C5 Ti3 Zr2(001) slab (space group Immm, no. 71), 7.9 Å thick
functional: PET-OMAD-S (machine-learned potential)
γ_surf: 3.41 J/m²

N8 Ti1 Zr7 (space group P4/mmm, no. 123), neutral H at an interstitial site (H_i), 32-atom supercell
functional: DFT (PBEsol)
mean density of states in a window of roughly ±0.4 eV centred on EF: 0.326 states/eV per atom

Ag1 Al1 Sr2 (space group P2_1/m, no. 11)
functional: r2SCAN meta-GGA
cell length a: 6.157 angstrom
lattice parameter b: 4.749 angstrom
length of lattice vector c: 9.278 angstrom
theoretical density: 3.909 g/cc
average nearest-neighbor distance: 2.957 angstrom
∠(a, c) of the conventional cell: 103.8 deg

Al1 Cs2 H5 (space group P4/mmm, no. 123)
functional: r2SCAN meta-GGA
electron band mass: 0.61 m_e

Au1 Ni4 S8 (space group F-43m, no. 216), In replacing Au (InAu), 1/4 substitution
functional: vdW-DF-cx
remark: doubtful: it includes the strain energy of another functional's geometry
substitution energy: -0.76 eV

Al1 Cu1 Te4 Zn2 (space group I-42m, no. 121), Pb replacing Al (PbAl), 1/5 substitution
functional: HSE06 hybrid DFT
substitution energy: 1.74 eV

Cd2 Te5 Zn3 (space group R3m, no. 160), neutral Cd vacancy (VCd) (site 1 of 2), 40-atom supercell
functional: HSE06 hybrid DFT
calculated largest Eg near the Fermi energy: 1.607 eV
calculated electronic gap between occupied and empty levels: 0.000 eV
lab value: Cd0.4Zn0.6Te (alloy, zinc blende, F-43m): optical gap = 1.7 eV (film, direct; thermally evaporated, annealed at 400 C in Ar, UV-VIS-NIR spectroscopy)

Co2 Pd1 Ti2 (space group P4/mbm, no. 127)
functional: MACE-MPA-0 (machine-learned potential)
cell volume per atom: 13.4 Å³/atom

Cd3 Se2 Te2 Zn1 (space group Amm2, no. 38), neutral Te on the Zn site (TeZn), 32-atom supercell
functional: DFT (PBEsol)
total magnetic moment per cell: 1.994 μB
highest spin magnetic moment among all atomic sites: 0.597 μB

C1 Mo1 N1 Nb1 (space group P-6m2, no. 187), neutral Nb on the Mo site (NbMo), 32-site supercell, all Δμ = 0 relative to the elemental phases
functional: PET-MAD-S 1.6 (machine-learned potential)
formation energy E_f: -1.42 eV

cupric oxide (space group P4_2/mmc, no. 131)
functional: r²SCAN+D3(BJ)
remark: doubtful: a missing or small moment may come from starting with too little spin, or none
mean density of states in a window of roughly ±0.4 eV centred on EF: 0.566 states/eV per atom

NiCuSb2 (space group P-3m1)
functional: DFT (PBEsol)
ΔHf: -0.18 eV per atom

Al1 C4 Ti8 (space group C2/m, no. 12), neutral Al on the C site (AlC), 26-site supercell, all Δμ = 0 relative to the elemental phases
functional: r²SCAN+D3(BJ)
remark: doubtful: it includes the strain energy of another functional's geometry
formation energy E_f: 5.46 eV

Hf3 N1 Zn3 (space group Fd-3m, no. 227), In replacing Hf (InHf), 1/12 substitution
functional: r²SCAN+SOC
remark: doubtful: it includes the strain energy of another functional's geometry
substitution energy: 2.35 eV

Ag1 Si2 Zr1 (space group P4/nmm, no. 129)
functional: r2SCAN meta-GGA
cell volume per atom: 17.0 Å³/atom

C1 O4 Ti8 (space group P-4m2, no. 115), H replacing O (HO) (site 2 of 3), 1/8 substitution
functional: r2SCAN meta-GGA
cell length a: 4.207 angstrom
length of lattice vector c: 8.472 angstrom
avg. dopant–NN distance (6 neighbors): 2.054 angstrom
ΔV_atom/V_atom: 0.084 %

cadmium stannate (space group Pbam, no. 55), Si replacing O (SiO) (5-fold site), 1/16 substitution
functional: r2SCAN meta-GGA
remark: doubtful: the moment doesn't fit the electron count, so bands are partly filled on this k-mesh
total magnetic moment per cell: 1.5 μB
highest spin magnetic moment among all atomic sites: 0.422 μB

Y5PdAl4 (space group P4/mmm)
functional: DFT (PBEsol)
mean density of states in a window of roughly ±0.4 eV centred on EF: 0.498 states/eV per atom

Ge1 Mo1 O2 (space group R-3m, no. 166)
functional: HSE06 hybrid DFT
remark: doubtful: it includes the strain energy of another functional's geometry
ΔHf: -1.11 eV per atom

Al3 Ga2 P3 Sb2 (space group Imm2, no. 44), neutral P on the Ga site (PGa), 30-atom supercell
functional: HSE06 hybrid DFT
calculated largest Eg near the Fermi energy: 0.729 eV
calculated electronic gap between occupied and empty levels: 0.729 eV

Nb1 Ru6 Ti1 (space group P4/mmm, no. 123), neutral Ru on the Nb site (RuNb), 32-atom supercell
functional: r²SCAN+SOC
mean density of states in a window of roughly ±0.4 eV centred on EF: 1.113 states/eV per atom

CaYAuSn (space group F-43m), (110) surface, 10.3 Å film
functional: DFT (PBEsol)
workfunction: 3.41 eV

Cu1 Mg1 Pd2(110) slab (space group Fm-3m, no. 225), 6.4 Å thick
functional: HSE06 hybrid DFT
remark: doubtful: it includes the strain energy of another functional's geometry
γ_surf: 1.31 J/m²

Ta3AlB8 (space group P6/mmm)
functional: r2SCAN meta-GGA
cell length a: 3.047 angstrom
length of lattice vector c: 13.43 angstrom

Sc4PdNi2Zn (space group R-3m), (10-10) surface, 3.9 Å film
functional: HSE06 hybrid DFT
mean density of states in a window of roughly ±0.2 eV centred on EF: 0.451 states/eV per atom

AsP3 (space group R3)
functional: PET-OMat-S (machine-learned potential)
K0: 38 GPa

Li5Tl2 (space group R-3m), neutral Li vacancy (site 1 of 3), 28-atom cell, Li-rich
functional: r2SCAN meta-GGA
formation energy E_f: 0.79 eV

At1 Ba1 Bi1 Sr1 (space group R3m, no. 160)
functional: r2SCAN meta-GGA
hole effective mass (harmonic mean over directions): 0.478 m_e

Al4 Pd1 Ru3 (space group Pmmm, no. 47), neutral Ru on the Al site (RuAl) (next to 6 Al and 8 Ru), 32-atom supercell
functional: r2SCAN meta-GGA
mean density of states in a window of roughly ±0.4 eV centred on EF: 0.498 states/eV per atom

Ca2PtAu (space group P21/m)
functional: r2SCAN meta-GGA
mean density of states in a window of roughly ±0.2 eV centred on EF: 0.324 states/eV per atom

silver selenide (space group Pnma, no. 62)
functional: TM
remark: doubtful: it includes the strain energy of another functional's geometry
ΔHf: -0.03 eV per atom
lab value: Ag2Se (P212121): formation enthalpy = -43 kJ/mol (298 K, thermochemical tables)

Al1 Ir2 Mg1 (space group P4/mmm, no. 123)
functional: r2SCAN meta-GGA
cell volume per atom: 14.0 Å³/atom